Simulation summary

PET-OMat-S (machine-learned potential) gives Pd₄Ba₄Te₃Se in Imm2 (under biaxial strain of +3% in the (010) plane, other dimensions fixed) (remark: without LO-TO splitting) a highest optical phonon frequency at Γ of 123 cm^-1.

HSE06 predicts that HgAuCsTe₂ in Cmme (remark: without LO-TO splitting) has a highest optical phonon frequency at Γ of 193 cm^-1.

PET-OMat-S+D3(BJ) (machine-learned potential) gives lead(IV) chloride (PbCl₄) in I-42m (at a pressure of 6 GPa) (remark: without LO-TO splitting) a highest optical phonon frequency at Γ of 350 cm^-1.

PET-MAD-S 1.6+D3(BJ) (machine-learned potential) predicts that boron monoselenide (BSe) in R-3m (+0.8% biaxial strain parallel to (0001)) (remark: without LO-TO splitting) has a highest optical phonon frequency at Γ of 1008 cm^-1.

PBEsol gives K2ZnO2 in I4/mmm (remark: without LO-TO splitting) a highest optical phonon frequency at Γ of 756 cm^-1.

r2SCAN predicts that Rb₃BAs₂ in C2/c (remark: without LO-TO splitting) has a highest optical phonon frequency at Γ of 992 cm^-1.

PBEsol gives Na₂GeBr₂Cl₂ in Cmmm (+3% uniaxial deformation along [010]) (remark: without LO-TO splitting) a highest optical phonon frequency at Γ of 210 cm^-1.

MACE-MPA-0 (machine-learned potential) gives Mg₂HgBeTe₄ in R3m (remark: without LO-TO splitting) a highest optical phonon frequency at Γ of 453 cm^-1.

r2SCAN gives RhAs in P63/mmc (remark: without LO-TO splitting) a highest optical phonon frequency at Γ of 207 cm^-1.

PET-MAD-S 1.6 (machine-learned potential) gives Al₂Li₂Se₃Te in C2 (remark: without LO-TO splitting) a highest optical phonon frequency at Γ of 376 cm^-1.

HSE06 predicts that Zn₂Pd₂Ca in I4/mmm (remark: without LO-TO splitting) has a highest optical phonon frequency at Γ of 181 cm^-1.

r2SCAN predicts that Zn₃Mg₂S₅ in I-4m2 (remark: without LO-TO splitting) has a highest optical phonon frequency at Γ of 427 cm^-1.

PBEsol gives Zn₃Mg₃S₂Te₃Se in Cm (-2% uniaxial deformation along [010]) (remark: without LO-TO splitting) a highest optical phonon frequency at Γ of 333 cm^-1.

SevenNet-l3i5 (machine-learned potential) gives NbZrAs₂ in P6₃mc (remark: without LO-TO splitting) a highest optical phonon frequency at Γ of 261 cm^-1.

r2SCAN gives NaLaOSe in P4/nmm (remark: without LO-TO splitting) a highest optical phonon frequency at Γ of 457 cm^-1.

MACE-MPA-0+D3(BJ) (machine-learned potential) predicts that Sr2CdI6 in P-31m (at 4.5 GPa) (remark: without LO-TO splitting) has a highest optical phonon frequency at Γ of 165 cm^-1.

PBEsol predicts that monoclinic gallium sesquisulfide (under biaxial strain of +2.4% in the (001) plane, other dimensions fixed) (remark: without LO-TO splitting) has a highest optical phonon frequency at Γ of 389 cm^-1. As measured, unstrained Ga2S3 (Cc) has a highest zone-centre phonon of 407 cm⁻¹ (powder, Raman scattering).

CHGNet 0.3.0 (machine-learned potential) gives AlMnF₅ in Immm (+1.6% biaxial strain parallel to (100)) (remark: without LO-TO splitting) a highest optical phonon frequency at Γ of 611 cm^-1.

Stillinger-Weber (force field) gives wurtzite zinc sulphide (shear strain of +6.75% between the [1-100] and [0001] directions) (remark: without LO-TO splitting) a highest optical phonon frequency at Γ of 474 cm^-1. In the lab, unstrained ZnS (F-43m) shows a highest zone-centre phonon of 277 cm⁻¹ (Raman scattering at room temperature).

PBEsol gives MnSn₂O₄ in P4₂/mbc (remark: not the ground state; without LO-TO splitting) a highest optical phonon frequency at Γ of 623 cm^-1.

r2SCAN+D3(BJ) gives PtSnZrSe₆ in Cm (remark: without LO-TO splitting) a highest optical phonon frequency at Γ of 268 cm^-1.

r2SCAN+D3(BJ) gives Bi₂GaInS₂ in Cm (shear strain of +2.25% between the [001] and [010] directions) (remark: without LO-TO splitting) a highest optical phonon frequency at Γ of 293 cm^-1.

HSE06 gives InPt₂Y₂ in Immm (remark: without LO-TO splitting) a highest optical phonon frequency at Γ of 183 cm^-1.

PBEsol predicts that Al₂B₂P₃As in P3m1 (remark: without LO-TO splitting) has a highest optical phonon frequency at Γ of 711 cm^-1.